{"formula": "hexagonal YCo", "sg": "P6₃/mmc, #194", "xc": "r2SCAN", "volumetric mass density [g cm⁻³]": 6.03, "formation energy ΔEcp relative to the most competing phases [meV/atom]": 209, "cohesive energy (E_coh) [eV/atom]": 4.33, "electronic density of states at the Fermi level N(EF) [per eV per atom]": 1.40}
{"formula": "tetragonal HgFe₂Se₄", "sg": "I4̄2m, #121", "xc": "r2SCAN+rVV10", "calculated minimum direct energy gap [eV]": 0.89}
{"formula": "Cs2MgI4", "sg": "I4/mmm", "xc": "r2SCAN+rVV10", "volumetric mass density [g cm⁻³]": 4.21, "formation energy ΔEcp relative to the most competing phases [meV/atom]": 26, "cohesive energy (E_coh) [eV/atom]": 2.86}
{"formula": "K2CaAs2O7", "sg": "C2/c", "xc": "r2SCAN", "calculated minimum direct energy gap [eV]": 4.44}
{"formula": "tetragonal AlTaO₄", "sg": "I4₁md, #109", "xc": "HSE06", "net spin moment [μB/atom]": 0.00}
{"formula": "rhombohedral BiSbTeSe₂", "sg": "R3̄m, #166", "xc": "HSE06", "calculated minimum direct energy gap [eV]": 0.09, "lab value": "BiSbTeSe2 (tetradymite solid solution, R-3m): band gap = 0.3 eV (77 K, scanning tunneling spectroscopy)"}
{"formula": "orthorhombic Na₃VO₄", "sg": "Pmn2₁, #31", "xc": "r2SCAN", "bulk modulus [GPa]": 50}
{"formula": "tetragonal Pt₅SnSi", "sg": "P4/mmm, #123", "xc": "r2SCAN", "volumetric mass density [g cm⁻³]": 16.72, "cohesive energy (E_coh) [eV/atom]": 5.76, "electronic density of states at the Fermi level N(EF) [per eV per atom]": 0.138}
{"formula": "rhombohedral ordered CsBr₀.₅Cl₀.₅", "sg": "R3̄m, #166", "xc": "diffusion Monte Carlo on cohesion (with LDA's fixed nodes, against r2SCAN)", "DMC correction to E_coh [eV/atom]": 0.15}
{"formula": "cubic Sc₂NiRh", "sg": "Fm3̄m, #225", "xc": "r2SCAN", "net spin moment [μB/atom]": 0.00}
{"formula": "tetragonal DySbTe", "sg": "P4/nmm, #129", "xc": "PBE", "formation enthalpy [eV/atom]": -1.10}
{"formula": "triclinic K₂MgB₇P₉", "sg": "P1, #1", "xc": "r2SCAN+rVV10", "formation enthalpy [eV/atom]": -0.50}
{"formula": "tetragonal NaZnScF₆", "sg": "P4₂nm, #102", "xc": "r2SCAN", "formation enthalpy [eV/atom]": -3.43}
{"formula": "tetragonal Cs₂Sn₂S₃", "sg": "I4̄, #82", "xc": "r2SCAN", "formation enthalpy [eV/atom]": -0.91}
{"formula": "CsLaTiO4", "sg": "P4/nmm", "xc": "HSE06", "calculated minimum direct energy gap [eV]": 3.75, "volumetric mass density [g cm⁻³]": 5.44, "formation energy ΔEcp relative to the most competing phases [meV/atom]": 83}
{"formula": "orthorhombic YScPt₂", "sg": "Pmmn, #59", "xc": "r2SCAN", "net spin moment [μB/atom]": 0.00}
{"formula": "tetragonal LaThI₆", "sg": "I4/m, #87", "xc": "HSE06", "calculated minimum direct energy gap [eV]": 0.85}
{"formula": "TlBiSe2", "sg": "R-3m", "xc": "HSE06", "calculated minimum direct energy gap [eV]": 0.60}
{"formula": "SbSCl9", "sg": "C2/m", "xc": "r2SCAN+D4", "net spin moment [μB/atom]": 0.00}
{"formula": "orthorhombic SrGeF₄", "sg": "Cmcm, #63", "xc": "r2SCAN", "formation enthalpy [eV/atom]": -3.15}
{"formula": "trigonal ordered Cs₀.₅Li₁.₅Te", "sg": "P3̄m1, #164", "xc": "G0W0 with spin-orbit coupling", "calculated band gap Eg [eV]": 3.80}
{"formula": "tetragonal CsOH·2H₂O", "sg": "P4mm, #99", "xc": "r2SCAN", "formation enthalpy [eV/atom]": -1.22}
{"formula": "RaFeSi2O6", "sg": "P4/mmm", "xc": "r2SCAN+U", "largest atomic magnetic moment [μB]": 3.46, "magnetization [T]": 0.00, "energy advantage of parallel spin alignment over the best alternative arrangement [meV per magnetic atom]": -35}
{"formula": "tetragonal scheelite BiVO₄", "xc": "r2SCAN+U", "net spin moment [μB/atom]": 0.00}